First-principles data

TaMoRh8 (Cmmm) by MS-B86bl -> DOS near E_F (about ±0.2 eV) 1.010 states/eV per atom
CoPdAu2In (P3m1) by vdW-DF-C09 -> calculated bandgap energy 0.00 eV
V2CrCo9 (P4/mmm) by HSE06 -> mean atomic volume 10.2 Å3/atom
Ag2Al2SeS3 (C2) by HSE06 -> effective mass of electrons 0.22 m0
IrInS4 (P2/m) by PBEsol -> Debye temperature from elastic constants 303.2 K
Cu2HgSiSeS2Te (Cm) by HSE06 -> length of lattice vector a 8.175 Å, lattice parameter b 8.068 Å, unit-cell parameter c 6.754 Å, mass density 5.786 g/cm3, average distance from each atom to its closest neighbor 2.317 Å, lattice angle β of the conventional cell 126.2 °
Y2Mn3CoSi4 (P-4m2) by r2SCAN -> DOS near E_F (about ±0.2 eV) 0.378 states/eV per atom, spin polarization ratio near the Fermi energy -9.32 %, largest local spin magnetic moment μ_spin 3.047 Bohr magnetons
BaMoAsO6 (P312) by PBEsol -> magnetization M 0.01 Bohr magnetons per atom
BaTaCoO6 (P312) by PBEsol+DMFT -> long-time d-shell moment in the paramagnet (maximum over sites) 1.898 Bohr magnetons, maximum equal-time d-shell moment 2.276 Bohr magnetons
Sn6Se5Te (C2/m), external pressure of 2 GPa by r2SCAN -> length of lattice vector a 18.52 Å, lattice parameter b 4.249 Å, unit-cell parameter c 8.490 Å, mass density 6.307 g/cm3, average distance from each atom to its closest neighbor 2.960 Å, mean Sn-site bond distance (CN = 6) 3.004 Å
Sn3S4Se2, sheet, +3% biaxial strain in its plane by LDA -> calculated bandgap energy 0.97 eV
RuCo2Ni2Si10 (R3m), external pressure of 12 GPa by MS-B86bl -> DOS near E_F (about ±0.4 eV) 0.243 states/eV per atom
Rb2CdGeSe4 (C2) by vdW-DF3-opt1 (remark: doubtful: it includes the strain energy of another functional's geometry) -> ΔE_f -0.74 eV atom⁻¹
MgAu2Ga (Fm-3m) by r2SCAN -> length of lattice vector a 6.473 Å, mass density 11.95 g/cm3, average distance from each atom to its closest neighbor 2.803 Å, smallest first-neighbour distance of magnesium 2.803 Å, longest center-to-vertex distance in the Mg coordination polyhedron 2.803 Å
Zr8Co3Cu (C222), (010) in-plane biaxial strain of +1% by EAM (force field) -> energy relative to the unstrained structure 2.201 meV per atom, average of the two in-plane principal stresses (tension taken as positive) 1.893 GPa
In5AlP4Sb2 (Cm), +1% axial strain in the [010] direction by r2SCAN -> mean atomic volume 27.9 Å3/atom
TlPtBiO6 (P312) by HSE06 (remark: doubtful) -> calculated bandgap energy 0.70 eV
FePtO3 (R-3) by PBEsol (remark: not the ground state) -> calculated bandgap energy 0.00 eV
LuCo2As2 (I4/mmm) by HSE06 -> ΔE_f -0.66 eV atom⁻¹
ZrB12 (Fm-3m), +1.2% biaxial strain in the (111) plane by r2SCAN -> mean atomic volume 7.9 Å3/atom [lab value: unstrained ZrB12 (Fm-3m): volume 7.82 Å³/atom (293 K, diffraction)]
cubic hafnium(IV) nitride, (110) in-plane biaxial strain of +3% by rMS-RPBEl -> mean atomic volume 11.2 Å3/atom [lab value: unstrained Hf3N4 (I-43d): volume 10.75 Å³/atom (diffraction)]
CsCl-type strontium telluride (Pm-3m) by rMGGAC -> effective mass of electrons 0.38 m0
AgBi3S5 (C2/m), +3% biaxial strain in the (100) plane by r2SCAN -> effective mass of electrons 0.29 m0
C16H16N2S4 (P-1), external pressure of 4 GPa by r2SCAN+D3(BJ)-ATM (remark: doubtful) -> hole effective mass (harmonic mean over directions) 4.813 m0
La3SO3 (R-3) by r2SCAN -> mean atomic volume 21.0 Å3/atom
MnAl2Ge (Cmcm), (010) in-plane biaxial strain of -1.5% by PET-OMat-S (machine-learned potential) -> mean atomic volume 14.6 Å3/atom
MnGeN2 (R-3m) by PBEsol+DMFT (remark: not the ground state) -> long-time d-shell moment in the paramagnet (maximum over sites) 2.814 Bohr magnetons, maximum equal-time d-shell moment 3.093 Bohr magnetons
lead dioxide (Pnma), (010) in-plane biaxial strain of -1.5% by PBEsol (remark: doubtful: the average over energy may be far from the value at the Fermi level itself, and can even change the other way) -> DOS near E_F (about ±0.4 eV) 0.542 states/eV per atom
SnGeSi4C4 (Cm), external pressure of 6 GPa by HSE06 -> DOS near E_F (about ±0.2 eV) 0.058 states/eV per atom
C15 NbCo2, -3.6% axial strain in the [111] direction by r2SCAN -> tension-positive uniaxial stress -14.53 GPa
Ca3Mg2Cu2P4 (P-3m1) by MACE-MPA-0+D3(BJ) (machine-learned potential) -> Voigt–Reuss–Hill shear modulus 51.58 GPa, aggregate Young's modulus Y (VRH) 126.4 GPa, elastic modulus C11 159.4 GPa, elastic modulus C12 51.94 GPa, elastic modulus C13 42.39 GPa, elastic modulus C33 110.2 GPa
Hg4ZnSe4Te (Imm2), -1% biaxial strain in the (001) plane by PBEsol -> mean atomic volume 28.6 Å3/atom